tetragonal ZrCs2BrI5 [I4mm, tetragonal] / GGA-PBE (remark: doubtful) / hole effective mass m_h* harmonically averaged over directions: 1.011 m_0
hexagonal InCu3NiCo3 [P-6m2, hexagonal] / GGA-PBEsol / E_f: 0.16 eV per atom
rhombohedral Ga3InO6 [R3, rhombohedral], [0001] axis strained uniaxially by +1.5% / PET-OMAD-S (machine-learned potential) / energy relative to the unstrained structure: 1.705 meV per atom / uniaxial tensile stress (negative in compression): 3.451 GPa
tetragonal PbLa2S4 [I-42d, tetragonal], [110] axis strained uniaxially by +1.5% / GGA-PBE / average strain perpendicular to the loading direction: -0.526 %
orthorhombic Zr2CaBaO6 [Cmcm, orthorhombic] / MS2 / calculated E_g: 3.76 eV
C15 Laves phase V2Ta, +3.6% (001) biaxial strain, out-of-plane dimension fixed / PET-OMAD-S (machine-learned potential) (remark: without LO-TO splitting) / highest phonon wavenumber at q = 0 (without LO–TO splitting): 337 1/cm
rutile GeO2 [P42/mnm], +0.75% uniaxial strain along [110] / GGA-PBE / average strain perpendicular to the loading direction: -0.062 %
Cd3ZnO4 [P-1], Cm order / MACE-MPA-0 (machine-learned potential) / configurational energy (C2/m ordering taken as zero): -0.001 meV per atom
cubic NbC [F-43m, cubic] / GGA-PBEsol / density of states within about 0.2 eV of the Fermi energy: 0.488 states/eV per atom / mean carrier speed at the Fermi energy: 5.454 10⁵ m/s
hcp Rh [P63/mmc], +2.4% uniaxial strain along [11-20] / PET-OMat-S (machine-learned potential) / energy relative to the unstrained structure: 7.316 meV per atom / uniaxial tensile stress (negative in compression): 6.443 GPa
M'-TaYO4 [P2/c, monoclinic], pressure: 2.5 GPa / BLYP / cell volume per atom: 12.8 Å^3/atom [measured: TaYO4 (P2/c) at ambient pressure: volume 12.21 Å³/atom (diffraction)]
tetragonal Hg4Fe9Sm [I4/mcm, tetragonal] / GGA-PBE / cell volume per atom: 16.4 Å^3/atom
MoAg [Cmmm], -1.2% uniaxial strain along [100] / GGA-PBEsol (remark: without LO-TO splitting) / highest phonon wavenumber at q = 0 (without LO–TO splitting): 211 1/cm
rhombohedral RuYSr2O6 [R-3, rhombohedral] / DFT-LDA / total magnetic moment per atom: 0.29 μB/atom
Mn6RuPtC2 [P4/mmm] / GGA-PBEsol (remark: doubtful) / cell parameter a: 3.751 Å / c-axis lattice parameter: 7.724 Å / calculated density: 9.928 g/cm^3 / nearest-neighbor distance averaged over all atoms: 2.039 Å
sanmartinite (WZnO4), under biaxial strain of -1% in the (100) plane / GGA-PBE (remark: doubtful) / m_e*: 1.31 m_0
trigonal HgSiNBi [P3m1, trigonal] / GGA-PBE / elastic tensor component C13: 25.96 GPa / elastic tensor component C33: 106.2 GPa / elastic tensor component C44: 5.68 GPa / ν_VRH: 0.367 / isotropic aggregate V_P: 2.983 km/s / transverse elastic wave velocity in the polycrystal: 1.368 km/s
half-Heusler NbCoSb [F-43m], +2.4% biaxial strain in the (001) plane / GGA-PBEsol / mean carrier speed at the Fermi energy: 1.990 10⁵ m/s / energy relative to the unstrained structure: 17.96 meV per atom / average in-plane normal stress (+ tensile, − compressive): 6.845 GPa
Ag3In3Bi2 [Pm], +2% biaxial strain in the (001) plane, other dimensions held / revPBE / calculated E_g: 0.00 eV
cubic AlAgLi2 [F-43m, cubic] / GGA-PBE / density of states within about 0.2 eV of the Fermi energy: 0.328 states/eV per atom / mean carrier speed at the Fermi energy: 9.873 10⁵ m/s / direction-averaged Drude plasma frequency: 7.491 eV / direction-averaged ρλ: 9.023 10⁻¹⁶ Ω m²
Al2O3 [R3m], +2.4% uniaxial strain along [0001] / GGA-PBEsol / hole effective mass m_h* harmonically averaged over directions: 0.761 m_0 / energy relative to the unstrained structure: 5.647 meV per atom / uniaxial tensile stress (negative in compression): 8.454 GPa
monoclinic Mo3WS6Se2 [Cm, monoclinic], pressure: 1.5 GPa / GFN1-xTB (tight binding) (remark: doubtful: it relaxed to a cell whose proportions differ from the given one's by over 8%) / m_e*: 0.92 m_0
trigonal GaBP2 [P3m1, trigonal] / r2SCAN meta-GGA (remark: without LO-TO splitting) / highest phonon wavenumber at q = 0 (without LO–TO splitting): 713 1/cm
CaCdCo5Zn5 [P3m1] / MACE-MPA-0 (machine-learned potential) / E_f: 0.04 eV per atom